Calculated properties

Crystal & Symmetry & Case & Functional & V/N [Å3/atom] & experimental value \\
\hline
SrAl2TiO6 & R32 & at 5 GPa & DFT (PBEsol) & 10 & - \\
FeCo2Ni & P4/mmm & - & EAM (force field) & 11 & - \\
Ca2H3NO6 & P-62m & - & r2SCAN+D3(BJ)-ATM & 10 & - \\
MoTa & I4_1/amd & - & PET-OMat-S (machine-learned potential) & 17 & - \\
Lu2FeCoC2 & Pmmm & -1.2% biaxial strain in the (100) plane & DFT (PBEsol) & 14 & - \\
HfZr3C4 & Pm-3m & -1% uniaxial strain along [111] & DFT (PBEsol) & 13 & - \\
Tl2V3Sc3C2 & P-4m2 & (110) biaxial strain, ε = -0.5% & PET-OMat-S (machine-learned potential) & 16 & - \\
Nb2CN & P3m1 & +2.4% uniaxial strain along [1-100] & DFT (PBEsol) & 13 & - \\
Bi2Sb2Se3STe2 & R3m & - & PET-OMAD-S+D3(BJ) (machine-learned potential) & 27 & - \\
PbCdSe2 & P4mm & at p = 1 GPa & rev-vdW-DF2 & 27 & - \\
Pb2In3Eu2Dy & Cmcm & - & PBE+U & 30 & - \\
Ge2STe & P4/mmm & at p = 1.5 GPa & DFT (PBE) & 23 & - \\
WMoNi5Ir & Amm2 & - & DFT (r2SCAN) & 12 & - \\
GaInAsSb & P222_1 & - & DFT (PBE) & 30 & - \\
TiHf2S3Se3 & Cm & (001) biaxial strain, ε = -0.75% & PET-MAD-S 1.6+D3(BJ) (machine-learned potential) & 22 & - \\
Si4Ge3Sn & Pm & (001) biaxial strain, ε = +1% & PET-OMat-S (machine-learned potential) & 24 & - \\
NiPdCo2Ge4 & Pm & (001) biaxial strain, ε = -0.75% & PET-MAD-S 1.6 (machine-learned potential) & 14 & - \\
ZrTiO4 (zirconium titanate) & Pmma & (001) biaxial strain, ε = -4.5% & DFT (r2SCAN) & 13 & - \\
Pd5PtSi3 & Amm2 & +0.75% axial strain in the [001] direction & DFT (PBE) & 15 & - \\
Zn2SSe & P-4m2 & - & vdW-DF-cx & 21 & - \\
orthorhombic MgGeN2 & Pna21 & +1.5% biaxial strain in the (001) plane & PET-OMat-S (machine-learned potential) & 12 & - \\
RhHgPb4 & I422 & +1.5% uniaxial strain along [100] & PET-OMAD-S (machine-learned potential) & 25 & - \\
alpha-Ta5Si3 & I4/mcm & +1.6% biaxial strain in the (001) plane & DFT (PBEsol) & 16 & unstrained Ta5Si3 (I4/mcm): volume = 15.76 Å³/atom (diffraction) \\
Sr3Ru2O5Br2 & I4/mmm & -1.5% biaxial strain in the (001) plane & DFT (PBEsol) & 17 & - \\